Compound; Space group; expt.; Functional; Mean atomic volume [Å³/atom]
HfZrSiCl2; P3m1, no. 156; -; r2SCAN+rVV10; 21.7
Hg6TaTe4F9; P3m1, no. 156; -; r2SCAN; 26.2
LiSn; Imma, no. 74; LiSn (P2/m): volume = 20.53 Å³/atom (diffraction); r2SCAN; 20.7
TiNb2Ge2; P4/mbm, no. 127; -; r2SCAN; 16.4